Q: What does DFT (PBE) give for C₂CrV₂ [P4/mbm]?
A: The lattice constant a is 5.566 Å and the lattice constant c is 2.925 Å.

Q: What does EAM (force field) give for CoFe₃Ni₇Pd [Pmm2]?
A: The lowest optical phonon at the zone centre (negative if imaginary) is 96.08 cm⁻¹.

Q: What does r2SCAN meta-GGA give for ordered Ge₀.₇₅Si₀.₂₅ [P6̄m2] (+3% strain along [0001], no Poisson relaxation)?
A: The energy relative to the unstrained cell is 10.02 meV/atom and the uniaxial stress, positive in tension is 4.995 GPa.

Q: What does DFT (PBEsol) give for ordered Ba₀.₅Ca₀.₅Sb₂O₆ [P3̄1m] ((0001) biaxial strain, ε = +0.8%)?
A: The volume is 14.8 Å³/atom.

Q: What does DFT (PBEsol) give for ordered In₀.₅Ga₁.₅O₃ [Cm] ((010) biaxial strain, ε = -1%)?
A: The longest distance from In to its first shell of neighbours is 2.189 Å and the strain normal to the (010) plane is 0.661 %.

Q: What does DFT-LDA give for PbSe₃Zn₂ [Immm]?
A: The energy of formation is -0.39 eV/atom.

Task: estimate the DFT (PBE) result for Li2FeSe3 [Cm] (remark: doubtful: it includes the strain energy of another functional's geometry).
Answer: energy of formation -0.60 eV/atom

Task: estimate the SevenNet-l3i5 (machine-learned potential) result for ordered MgIn₀.₅Al₁.₅O₄ [R3̄m].
Answer: elastic constant C44 70.38 GPa

Q: What does LAK give for rock-salt SnSb [Fm-3m]?
A: The Poisson's ratio (Hill average) is 0.245, the longitudinal speed of sound in a polycrystal is 3.548 km/s, the transverse speed of sound in a polycrystal is 2.062 km/s and the elastic Debye temperature is 216.5 K.
Experimentally, SnSb (rhombohedral, incommensurately modulated superlattice, R-3m) has a Debye temperature of 208 K (calorimetric, specific heat).

Q: What does DFT-LDA give for zinc-blende AsGa?
A: The calculated smallest direct gap is 0.263 eV.
In experiments on it, the band gap is 1.43 eV (bulk).

Q: What does DFT (PBE) give for Hf3TiO8 [P2/m] (+1% biaxial strain in the (100) plane)?
A: The lattice constant a is 4.751 Å, the lattice constant b is 3.218 Å, the lattice constant c is 9.720 Å, the density is 7.950 g/cm³, the mean distance to the nearest neighbour is 2.053 Å and the shortest distance from Ti to its first shell of neighbours is 1.966 Å.

Q: What does DFT (PBE) give for FeLuNiO₄ [R3m] (remark: doubtful)?
A: The density of states within about 0.2 eV of the Fermi level is 0.638 states/eV per atom and the spin polarisation near the Fermi level is -78.27 %.

Task: estimate the DFT (PBEsol) result for GeSc2Se2Te2 [P1].
Answer: energy relative to the Imm2 order 30.70 meV/atom

Task: estimate the DFT (PBE) result for rock-salt InN [Fm3̄m] (uniaxial [001] strain of -1.6%) (remark: doubtful).
Answer: density of states within about 0.2 eV of the Fermi level 0.015 states/eV per atom

Q: What does r2SCAN meta-GGA give for rock-salt SeSn ((001) biaxial strain, ε = +0.8%)?
A: The energy relative to the unstrained cell is 1.469 meV/atom and the mean in-plane stress, positive in tension is 1.105 GPa.

Q: What does AM05 give for La₂LuO₆Y [P3m1] (uniaxial [0001] strain of +0.5%)?
A: The calculated band gap is 4.00 eV.